First-principles data

| formula | symmetry | case | functional | average volume per atom [Å³ per atom] | observed |
|---|---|---|---|---|---|
| Mo2Ti3N5 | Immm | - | PET-OMat-S (machine-learned potential) | 9.8 | - |
| niobium tungsten oxide (NbWO4) | Cmmm | - | PBE | 11.7 | - |
| indium gallium oxide (InGaO3) | P63/mmc | -1.6% biaxial strain in the (0001) plane | r2SCAN | 11.3 | unstrained InGaO3 (P63/mmc): volume 11.42 Å³/atom (diffraction) |
| MgTaNbO6 | P-421m | -1.5% biaxial strain in the (100) plane | SevenNet-l3i5+D3(BJ) (machine-learned potential) | 11.5 | - |
| tin oxide (SnO2) | I-42d | - | MACE-MPA-0+D3(BJ) (machine-learned potential) | 22.0 | SnO2 (P42/mnm): volume 11.97 Å³/atom (diffraction) |
| ordered RuGe0.75Sn0.25 | R3 | - | PBEsol | 14.8 | - |
| strontium lead tin oxide (Sr2PbSnO6) | Fm-3m | - | SevenNet-0 (machine-learned potential) | 14.9 | - |
| B20 CoGe | P213 | - | rev-vdW-DF2 | 12.6 | - |